AuBaCu2 (space group R-3m, rhombohedral) by r2SCAN+rVV10 -> V/N 22.6 Å^3/atom
SeSn2Te3Zn2 (space group R-3m, rhombohedral) by r2SCAN -> V/N 26.3 Å^3/atom
Mg4ZnCdS6 (space group C2) by HSE06 -> V/N 17.8 Å^3/atom
Hg2In3Li3Se8 (space group P-4, tetragonal) by r2SCAN -> V/N 27.1 Å^3/atom
Ag2Te2O7 (space group Imma), -0.75% biaxial strain in the (001) plane by r2SCAN -> V/N 12.7 Å^3/atom
Pb4S3Se2Zn (space group I4mm, tetragonal) by PET-OMat-S (machine-learned potential) -> V/N 26.8 Å^3/atom
orthorhombic tungsten trioxide (space group Pbcn, orthorhombic), at a pressure of 4 GPa by MACE-MPA-0 (machine-learned potential) -> V/N 13.4 Å^3/atom; vs measured: WO3 (P21/c) at ambient pressure: volume = 13.24 Å³/atom (diffraction)
La4Ge2SSe (space group P2/m) by MACE-MPA-0 (machine-learned potential) -> V/N 29.3 Å^3/atom
Si3Ti2Zr3 (space group Cmcm, orthorhombic), (100)-plane biaxial strain: +1% by PET-OMat-S (machine-learned potential) -> V/N 18.1 Å^3/atom
As3Ga4InP2 (space group Imm2, orthorhombic) by GFN1-xTB (tight binding) -> V/N 23.6 Å^3/atom
rock-salt ScSb (space group Fm-3m) by PET-OMat-S (machine-learned potential) -> V/N 25.6 Å^3/atom; vs measured: volume = 25.05 Å³/atom (diffraction)
BePb3STe3 (space group R3m, rhombohedral) by PET-OMAD-S (machine-learned potential) -> V/N 33.3 Å^3/atom